Computed values

At the DFT (r2SCAN) level, Sc2InN3 (space group P-3m1) (-2% biaxial strain in the (10-10) plane) shows a min. optical phonon freq. at Γ (imag. as negative) of 83.28 1/cm, a mean electronic dielectric constant ε∞ of 8.404 and a n_avg (long-wavelength limit, mean over directions) of 2.899.
At the PBE+U level, BaCr2Sb2O7 (space group C2) shows a magnetization M of 0.00 Bohr magnetons per atom.
According to PBEsol+SOC, TaNbN2 (space group P-6m2) (remark: doubtful: it includes the strain energy of another functional's geometry) has an enthalpy of formation of -1.24 eV per atom.
According to DFT (PBE), HfNbC2 (space group P4/mmm) has a C33 of 612.6 GPa, a C44 of 178.6 GPa, a Voigt-Reuss-Hill Poisson ratio ν_VRH of 0.201, a polycrystalline P-wave velocity of 7.222 km/s, an isotropic aggregate VS of 4.418 km/s and a Debye temperature derived from elastic moduli of 636.9 K.
At the DFT (PBE) level, NaLaZr2O6 (space group I-42m) (+3% biaxial strain in the (001) plane) shows a unit cell dimension a of 5.907 Å, a c-axis length of 8.252 Å, a density of 5.079 g/cm³, a ⟨dNN⟩ of 2.207 Å, a minimum first-shell coordination distance d_min of Na of 2.712 Å and a longest Na–X distance (X = first-shell neighbor) of 2.953 Å.
According to CHGNet 0.3.0 (machine-learned potential), W4Mo3N7 (space group P-6m2) (-2.4% biaxial strain in the (11-20) plane) has a volume per atom of 10.2 A^3/atom.
According to DFT-LDA, In4P3Sb (space group Amm2) (+2.4% uniaxial strain along [010]) has a volume per atom of 27.3 A^3/atom.
At the PBE+D3(BJ) level, ScBi2SbS6 (space group R3m) shows an enthalpy of formation of -0.80 eV per atom.
According to revPBE, HgZnO2 (space group P3m1) (at 10 GPa) has a calculated Eg of 0.00 eV.
At the PBE+D3(BJ) level, Ge9Si (space group I-4m2) (+2.25% shear strain between [100] and [001]) shows a calculated Eg of 0.00 eV.
According to DFT-LDA, RbF (space group Fm-3m) (+2% uniaxial strain along [110]) (remark: without LO-TO splitting) has a highest Γ-point phonon frequency of 177 1/cm. In experiments on unstrained RbF (Fm-3m), the highest zone-centre phonon is 156 cm⁻¹ (far-infrared reflection).
According to PBE0, SnSi2Ge3 (space group I-4m2) (+1.5% biaxial strain in the (001) plane, other dimensions held) has a calculated direct gap Eg,dir of 1.411 eV.
At the DFT (PBEsol) level, Ag4InGe (space group P-6m2) shows an electronic DOS in a window of about ±0.2 eV centered on the Fermi energy of 0.338 states/eV per atom.
According to PBE+D2, GeMoN2F4 (space group Amm2) (remark: doubtful) has a directional harmonic mean hole mass ⟨1/mh*⟩⁻¹ of 3.175 m0.
According to DFT (PBEsol), RbNaBeF4 (space group P6_3) (on the lattice of KNaBeF4) has a CBM effective mass of 0.60 m0.
According to DFT (PBEsol), Ba2Fe2OS2F2 (space group I4/mmm) (-2.4% uniaxial strain along [001]) (remark: doubtful: the average over energy may be far from the value at the Fermi level itself, and can even change the other way) has an electronic DOS in a window of about ±0.2 eV centered on the Fermi energy of 0.453 states/eV per atom and a spin polarization ratio near the Fermi energy of -40.26 %.
According to DFT (r2SCAN), NaCl-type InTe has an electronic DOS in a window of about ±0.2 eV centered on the Fermi energy of 0.466 states/eV per atom and a Fermi velocity averaged over the Fermi surface of 9.704 10⁵ m/s.
At the SevenNet-l3i5 (machine-learned potential) level, Mn3CoNi8 (space group P4/mmm) (+2.25% shear strain between [001] and [100]) shows a total energy per atom referenced to zero strain of 1.939 meV per atom and a stress in shear of 2.454 GPa.
At the DFT (PBE) level, Fe5ZnO8 (space group F-43m) (-2.4% uniaxial strain along [110]) shows a volume per atom of 10.7 A^3/atom.
According to DFT (PBEsol), rhombohedral GeTe has a volume per atom of 27.4 A^3/atom. Experimentally, GeTe (Fm-3m) has a volume of 26.81 Å³/atom (diffraction).
According to SevenNet-l3i5 (machine-learned potential), MgCo6Ge6 (space group P6/mmm) has an enthalpy of formation of -0.26 eV per atom.
According to DFT (r2SCAN), Sc3InGa2N6 (space group C2) has a directional harmonic mean hole mass ⟨1/mh*⟩⁻¹ of 0.532 m0.
At the DFT (PBE) level, marcasite-type RuSb2 shows a unit cell dimension a of 6.018 Å, a lattice constant b of 6.743 Å, a c-axis length of 3.224 Å, a density of 8.748 g/cm³, a ⟨dNN⟩ of 2.649 Å and a minimum first-shell coordination distance d_min of Ru of 2.649 Å. Experimentally, it has a = 5.951, b = 6.674, c = 3.179 Å (diffraction, on the paper's own axes) and a density of 9.063 g/cm³ (loellingite, 298 K).
At the PW91 level, CaSnO2 (space group R3m) shows a directional harmonic mean hole mass ⟨1/mh*⟩⁻¹ of 1.601 m0.